Calculated properties

Q: What does TPSS give for monoclinic Na₄MgCdCl₈ (space group #10) (remark: doubtful: it includes the strain energy of another functional's geometry)?
A: The formation energy is -1.71 eV/atom.

Task: estimate the optB88-vdW result for cubic Co₄C (space group #221) (remark: doubtful: it includes the strain energy of another functional's geometry).
Answer: formation energy 0.20 eV/atom

Q: What does DFT (LDA) give for monoclinic In₂Ga₃AlAs₆ (space group #8)?
A: The formation energy is -0.29 eV/atom.

Task: estimate the PBE+D3(BJ) result for InGaSeTe (space group R3m).
Answer: formation energy -0.35 eV/atom

Task: estimate the DFT-PBEsol result for HfTiO4 (space group I-4m2).
Answer: formation energy -3.35 eV/atom
Experiment gives HfTiO4 (orthorhombic alpha-PbO2 type, disordered, Pbcn) a formation enthalpy of -2034 kJ/mol (powder, 298 K, oxide-melt solution calorimetry with tabulated oxide enthalpies).

Task: estimate the MACE-MPA-0 (machine-learned potential) result for rhombohedral MgSiO₃ (space group #155).
Answer: formation energy -2.75 eV/atom
When MgSiO3 (enstatite, Pbca) is measured, the formation enthalpy is -1546.8 kJ/mol, or -3.2063 eV/atom (298 K).

Task: estimate the rev-vdW-DF2 result for a sheet of CdSnS2 (space group R3m) (1 layer).
Answer: formation energy -0.35 eV/atom

Q: What does LAK give for orthorhombic PtSn₄ (space group #68) (remark: doubtful: it includes the strain energy of another functional's geometry)?
A: The formation energy is -0.06 eV/atom.

Q: What does DFT-PBE give for Ba2BiPbO6 (space group C2/m)?
A: The formation energy is -1.79 eV/atom.

Task: estimate the SevenNet-0 (machine-learned potential) result for monoclinic Al₃InBP₅ (space group #8).
Answer: formation energy -0.38 eV/atom

Q: What does PET-OMat-S (machine-learned potential) give for rhombohedral CdSnS₃ (space group #160) (remark: doubtful: it includes the strain energy of another functional's geometry)?
A: The formation energy is -0.28 eV/atom.

Q: What does r2SCAN+D3(BJ) give for Zr2SnPtS8 (space group C2/m)?
A: The formation energy is -1.12 eV/atom.

Task: estimate the DFT-PBE result for karrooite (MgTi2O5) (space group Cmcm).
Answer: formation energy -3.01 eV/atom
As measured, it has a formation enthalpy of -2509 kJ/mol (298 K, NIST-JANAF thermochemical tables).

Q: What does MACE-MPA-0 (machine-learned potential) give for orthorhombic SrCu₂O₃ (space group #65)?
A: The formation energy is -1.46 eV/atom.

Task: estimate the WC result for Mg2ZnCd5O8 (space group Pm).
Answer: formation energy -1.51 eV/atom

Q: What does DFT-PBEsol give for HfTiSi2 (space group P21/m)?
A: The formation energy is -0.86 eV/atom.